DFT results

PBE+U run on trigonal LiAgCrF6 in P-31c, no. 163 finished: lattice constant a = 5.462 Å, lattice constant c = 8.892 Å
PBEsol run on rhombohedral InLiH2F2 in R3m, no. 160, at 8 GPa finished: lattice constant a = 3.793 Å, lattice constant c = 13.95 Å, density = 4.638 g/cm³, mean distance to the nearest neighbour = 1.849 Å, shortest distance from In to its first shell of neighbours = 1.726 Å, longest distance from In to its first shell of neighbours = 1.726 Å
r2SCAN run on D023 zirconium trialuminide in I4/mmm, no. 139, at 5 GPa finished: lattice constant a = 3.945 Å, lattice constant c = 16.96 Å, density = 4.333 g/cm³, mean distance to the nearest neighbour = 2.791 Å, shortest distance from Al to its first shell of neighbours = 2.789 Å, longest distance from Al to its first shell of neighbours = 2.971 Å [measured: ZrAl3 (tetragonal, I4/mmm) at ambient pressure: density 4.1 g/cm³; ZrAl3 (ZrAl3 type (D0_23), I4/mmm) at ambient pressure: a = 4.01, c = 17.29 Å]
PBE run on hexagonal V3Fe3Sn2 in P-6m2, no. 187, +1.5% uniaxial strain parallel to [0001] finished: lattice constant a = 5.534 Å, lattice constant c = 4.472 Å, density = 7.811 g/cm³, mean distance to the nearest neighbour = 2.557 Å, shortest distance from Fe to its first shell of neighbours = 2.475 Å, longest distance from Fe to its first shell of neighbours = 3.058 Å
rev-vdW-DF2 run on hexagonal MoReSe4 in P-6m2, no. 187 finished: lattice constant a = 3.299 Å, lattice constant c = 12.87 Å, density = 8.184 g/cm³, mean distance to the nearest neighbour = 2.537 Å
PBEsol run on magnesium aluminate spinel, at 10 GPa finished: lattice constant a = 7.979 Å, density = 3.721 g/cm³, mean distance to the nearest neighbour = 1.898 Å, mean distance from the Al site to its 6 nearest neighbours = 1.897 Å [measured: MgAl2O4 (Fd-3m) at ambient pressure: a = 8.068 Å (polycrystal, powder X-ray diffraction); MgAl2O4 (spinel, Fd-3m) at ambient pressure: density 3.58 g/cm³]
r2SCAN run on La2IrIn8 in P4/mmm, +2.4% biaxial strain in the (001) plane finished: lattice constant a = 4.845 Å, lattice constant c = 12.21 Å, density = 8.042 g/cm³, mean distance to the nearest neighbour = 3.108 Å, shortest distance from La to its first shell of neighbours = 3.318 Å, longest distance from La to its first shell of neighbours = 3.712 Å [measured: unstrained La2IrIn8 (P4/mmm): a = 4.706, c = 12.312 Å (293 K, diffraction)]
PBEsol run on trigonal Si3C2Ge in P3m1, no. 156, at 2 GPa finished: lattice constant a = 3.166 Å, lattice constant c = 8.752 Å, density = 3.953 g/cm³, mean distance to the nearest neighbour = 1.967 Å, shortest distance from Ge to its first shell of neighbours = 2.324 Å, longest distance from Ge to its first shell of neighbours = 2.399 Å
r2SCAN run on monoclinic NbWTi2O8 in Pm, no. 6, biaxial ε∥ = -1.5%, (001) plane finished: lattice constant a = 4.692 Å, lattice constant b = 2.856 Å, lattice constant c = 9.692 Å, density = 6.399 g/cm³, mean distance to the nearest neighbour = 1.944 Å, shortest distance from W to its first shell of neighbours = 1.925 Å
PBEsol run on CaMgSi in Pnma finished: lattice constant a = 7.391 Å, lattice constant b = 4.406 Å, lattice constant c = 8.226 Å, density = 2.293 g/cm³, mean distance to the nearest neighbour = 2.838 Å, shortest distance from Ca to its first shell of neighbours = 3.066 Å [measured: a = 7.482, b = 4.432, c = 8.313 Å (on the paper's own axes)]
PBE+D3(BJ) run on trigonal WReSTe3 in P3m1, no. 156 finished: lattice constant a = 3.352 Å, lattice constant c = 13.43 Å, density = 9.976 g/cm³, mean distance to the nearest neighbour = 2.618 Å
PBEsol run on rhombohedral Li2TaNbO6 in R-3, no. 148, at 8 GPa finished: lattice constant a = 5.071 Å, lattice constant c = 13.56 Å, density = 6.328 g/cm³, mean distance to the nearest neighbour = 1.930 Å, shortest distance from Ta to its first shell of neighbours = 1.967 Å, longest distance from Ta to its first shell of neighbours = 1.967 Å
PBE run on tetragonal V3Ni5C2 in P4/mbm, no. 127 finished: lattice constant a = 8.234 Å, lattice constant c = 3.030 Å
r²SCAN+D3(BJ) run on monoclinic TaPtS4 in P2/m, no. 10 finished: lattice constant a = 5.660 Å, lattice constant b = 3.510 Å, lattice constant c = 6.001 Å, density = 7.025 g/cm³, mean distance to the nearest neighbour = 2.422 Å, β of the conventional cell = 90.27 °
PBE run on γ-zirconium monohydride, at 12 GPa finished: lattice constant a = 3.119 Å, lattice constant c = 4.928 Å, density = 6.390 g/cm³, mean distance to the nearest neighbour = 1.987 Å, shortest distance from Zr to its first shell of neighbours = 1.987 Å, longest distance from Zr to its first shell of neighbours = 1.987 Å [measured: ZrH (P42/mmc) at ambient pressure: a = 3.243, c = 4.948 Å (diffraction)]
PBE run on Sr2TiRuO6 in P4/mbm, -1% biaxial strain in the (001) plane finished: lattice constant a = 5.495 Å, lattice constant c = 8.037 Å, density = 5.750 g/cm³, mean distance to the nearest neighbour = 2.093 Å, shortest distance from Ru to its first shell of neighbours = 1.977 Å, longest distance from Ru to its first shell of neighbours = 2.038 Å